MgBr2, sheet
functional: PET-OMat-S+D3(BJ) (machine-learned potential)
lowest optical phonon at the zone centre (negative if imaginary): 89.74 cm⁻¹

rhombohedral Al$_{2}$FeLaO$_{6}$ (space group No. 155)
functional: PET-OMat-S (machine-learned potential)
remark: not the ground state; without LO-TO splitting
highest zone-center phonon frequency: 737 cm⁻¹

orthorhombic HfO$_{6}$Si$_{2}$ (space group No. 21), at p = 3 GPa
functional: PET-OMAD-S (machine-learned potential)
volume: 16.4 Å³ per atom

monoclinic AgTaW$_{3}$ (space group No. 8)
functional: DFT (PBEsol)
volume: 16.2 Å³ per atom

tetragonal S$_{10}$SbTa$_{3}$ (space group No. 99)
functional: DFT (PBEsol)
density of states within about 0.4 eV of the Fermi level: 0.283 states/eV per atom

monoclinic NiPS$_{3}$ (space group No. 12), (001)-plane biaxial strain: +1.5%, cell clamped out of plane
functional: r2SCAN0
computed band gap: 4.07 eV
lab value: unstrained NiPS3 (monoclinic layered, C2/m): band gap = 1.8 eV (single crystal, spectroscopic ellipsometry)

MoWSSe3 (space group P3m1), -1.5% uniaxial strain along [0001]
functional: rev-vdW-DF2
remark: doubtful
mean electron effective mass: 0.56 electron masses

trigonal GeO$_{8}$Si$_{3}$ (space group No. 143)
functional: PET-OMat-S+D3(BJ) (machine-learned potential)
volume: 16.1 Å³ per atom

MgCuO2 (space group No. 187), (0001)-plane biaxial strain: -1%
functional: r2SCAN meta-GGA
lattice constant a: 3.470 Å
lattice constant c: 4.101 Å
density: 4.653 g/cm³
strain normal to the (0001) plane: 0.782 %

2H-AlCuO$_{2}$ (space group No. 194), -3% axial strain in the [0001] direction
functional: CHGNet 0.3.0 (machine-learned potential)
lowest optical phonon at the zone centre (negative if imaginary): 41.27 cm⁻¹

tetragonal ClOY (space group No. 129)
functional: DFT (PBEsol)
volume: 16.4 Å³ per atom
lab value: volume = 16.75 Å³/atom (diffraction)

antiperovskite La3AlN (space group Pm-3m), at 1 GPa
functional: PET-MAD-S 1.6 (machine-learned potential)
volume: 25.7 Å³ per atom

cubic BCo$_{2}$Ni$_{4}$W$_{6}$ (space group No. 227)
functional: DFT (PBE)
net magnetic moment: 0.09 μB per atom

cubic BrCs$_{2}$F$_{6}$Te (space group No. 225)
functional: r2SCAN meta-GGA
volume: 24.7 Å³ per atom

monoclinic Al$_{2}$Ga$_{3}$In$_{3}$N$_{8}$ (space group No. 8), ε$_{biax}$ = -1.5% in the (100) plane
functional: DFT (PBE)
volume: 12.7 Å³ per atom

orthorhombic CoFe$_{2}$Ni$_{4}$Pd (space group No. 47)
functional: DFT (PBEsol)
volume: 11.2 Å³ per atom

rhombohedral Bi$_{3}$Se$_{4}$ (space group No. 166), +0.8% axial strain in the [11-20] direction
functional: revPBE+D3(BJ)
density of states within about 0.2 eV of the Fermi level: 0.399 states/eV per atom

monoclinic Al$_{4}$InN$_{6}$Y (space group No. 8)
functional: DFT (PBEsol)
mean distance from the Y site to its 4 nearest neighbours: 2.186 Å

Zr2Ni (space group I4/mcm)
functional: DFT-LDA
remark: doubtful: it includes the strain energy of another functional's geometry
formation energy: -0.37 eV per atom
lab value: formation enthalpy = -112 kJ/mol (powder, calorimetry)

BaBr2 (space group Fm-3m), on the lattice of BaCl2
functional: HSE06@PBE
computed smallest direct gap: 5.830 eV

KBiZr2O6 (space group C2/m)
functional: DFT-LDA
mean electron effective mass: 1.23 electron masses

rhombohedral Ag$_{3}$Cu$_{3}$Sn$_{2}$ (space group No. 160)
functional: DFT (PBEsol)
density of states within about 0.2 eV of the Fermi level: 0.242 states/eV per atom

hexagonal CuH (space group No. 186), ε$_{biax}$ = -2% in the (10-10) plane
functional: WC
computed smallest direct gap: 1.334 eV

hexagonal MoReSe$_{4}$ (space group No. 187)
functional: rev-vdW-DF2
net magnetic moment: 0.06 μB per atom